At the LDA (VWN) level, TiIr5P (P4/mmm) (using the TiPt5P cell parameters) shows a density of states within about 0.2 eV of the Fermi energy of 0.593 states/eV per atom.
At the PET-OMat-S (machine-learned potential) level, Er4Au3Li (P4/mmm) (remark: not the ground state; without LO-TO splitting) shows a maximum zone-center phonon frequency (no LO-TO splitting) of 323 1/cm.
According to HSE06, Zr5Al (Cmmm) (remark: without LO-TO splitting) has a maximum zone-center phonon frequency (no LO-TO splitting) of 243 1/cm.
At the SevenNet-l3i5+D3(BJ) (machine-learned potential) level, SICl (P1) (using the SeICl cell parameters) (remark: without LO-TO splitting) shows a maximum zone-center phonon frequency (no LO-TO splitting) of 432 1/cm.
At the PET-OMat-S (machine-learned potential) level, InGaPAs (Pmc2_1) shows a directionally averaged lattice thermal conductivity κ_L at 300 K of 20.05 W m⁻¹ K⁻¹ and an isotropic average of the lattice thermal conductivity tensor at 300 K in the absence of isotopic disorder of 20.20 W m⁻¹ K⁻¹.
According to HSE06, LaNi2Si (R-3m) has a density of states within about 0.2 eV of the Fermi energy of 0.459 states/eV per atom and an average Fermi velocity of 5.770 10⁵ m/s.
At the B3LYP+SOC level, Al2GeTe (I-42d) (+2.25% shear deformation between [100] and [001]) shows a calculated band-gap energy of 2.0 eV.
At the BEEF-vdW level, Li2SnGeS4 (Cm) shows an effective mass of electrons of 0.54 mₑ.
At the rMS-RPBEl level, Ta3Ru (Pm-3n) shows a ΔE_f of -0.3 eV per atom.
At the PBEsol level, Nb2Ti3Mn (R-3m) (remark: without LO-TO splitting) shows a maximum zone-center phonon frequency (no LO-TO splitting) of 361 1/cm.
At the HSEsol level, LaPd2Sn2 (C2/m) shows a volume per atom of 22 Å^3/atom.
At the HISS+SOC level, HfRh2Cu (Fm-3m) shows a density of states within about 0.2 eV of the Fermi energy of 0.366 states/eV per atom and an average Fermi velocity of 7.040 10⁵ m/s.
According to PBEsol, Au2C (P6_3/mmc) has a volume per atom of 14 Å^3/atom.
At the r2SCAN level, SrCO3 (R3m) (+2% uniaxial strain along [1-100], other dimensions held) (remark: without LO-TO splitting) shows a maximum zone-center phonon frequency (no LO-TO splitting) of 1435 1/cm. Measurements on unstrained SrCO3 (Pnma) find a highest zone-centre phonon of 1546 cm⁻¹ (298 K, Raman spectroscopy).
At the PBEsol level, Ag2Al2SeS3 (C2) shows a calculated minimum direct band gap of 1.617 eV.
At the r2SCAN level, Sc3SbS3 (Cm) shows a volume per atom of 32 Å^3/atom.
According to HSE06, K2Na2Mg3ZnP4 (Fmm2) has a ΔE_f of -0.6 eV per atom.
At the PET-OMat-S (machine-learned potential) level, Lu3GaC (Pm-3m) (remark: without LO-TO splitting) shows a maximum zone-center phonon frequency (no LO-TO splitting) of 384 1/cm.
At the r2SCAN level, Cs2PtF4Cl2 (I4/mmm) (+2% uniaxial deformation along [001]) shows a volume per atom of 23 Å^3/atom.
At the r2SCAN level, post-perovskite MgGeO3 (Cmcm) (+1% biaxial strain in the (100) plane, other dimensions held) (remark: without LO-TO splitting) shows a maximum zone-center phonon frequency (no LO-TO splitting) of 729 1/cm. Experiment gives unstrained MgGeO3 (R-3) a highest zone-centre phonon of 722 cm⁻¹ (powder, Raman and infrared spectroscopy).
According to PBEsol+DMFT, Mo2WB6 (R-3m) has a maximum PM-phase persistent d-shell moment of 0.107 μ_B, a maximum short-time (τ = 0) d-shell moment of 1.738 μ_B and a quasiparticle mass enhancement factor m*/m_b of 1.074.
According to PBEsol, Sc2AgSi2 (P4/mbm) has a C33 of 166.9 GPa, a C44 of 92.61 GPa, a Poisson's ratio from the Hill-averaged bulk and shear moduli of 0.237, a polycrystalline longitudinal sound velocity of 6.427 km/s, a polycrystalline transverse sound velocity of 3.772 km/s and a Debye temperature (elastic) of 481.5 K.
At the LDA level, Sc6N3SO2 (C2/m) (remark: doubtful: it includes the strain energy of another functional's geometry) shows a ΔE_f of -2.6 eV per atom.
According to CHGNet 0.3.0 (machine-learned potential), HfFe5 (F-43m) (P = 5 GPa) has a volume per atom of 13 Å^3/atom.
At the PET-MAD-S 1.6+D3(BJ) (machine-learned potential) level, In3Ga5Se5S3 (P3m1) (P = 4 GPa) (remark: without LO-TO splitting) shows a maximum zone-center phonon frequency (no LO-TO splitting) of 341 1/cm.
According to PBEsol, ZrRhCuSi2 (I-4m2) has a bulk modulus B_0 of 182 GPa.
At the PBEsol level, Ga2AsSb (P4/nmm) (remark: without LO-TO splitting) shows a maximum zone-center phonon frequency (no LO-TO splitting) of 187 1/cm.
According to HSE06+D3(BJ), BiGa3S2Te4 (R3m) has a volume per atom of 25 Å^3/atom.
According to PBEsol, LuScGe2 (Amm2) has a density of states within about 0.2 eV of the Fermi energy of 0.469 states/eV per atom, an average Fermi velocity of 4.867 10⁵ m/s, a Voigt–Reuss–Hill shear modulus of 60.55 GPa, a Young's modulus E in the Hill approximation of 149.9 GPa, a direction-averaged Drude plasma frequency of 3.987 eV and an orientation-averaged ρλ product of 16.14 10⁻¹⁶ Ω m².
According to r2SCAN, Mo4CoP (I422) has a ΔE_f of -0.2 eV per atom.
At the HISS level, In3GaAsSb3 (R3m) shows a calculated minimum direct band gap of 0.267 eV.
According to PET-OMAD-S (machine-learned potential), Cd2ZnS2Te (P3m1) has a volume per atom of 26 Å^3/atom.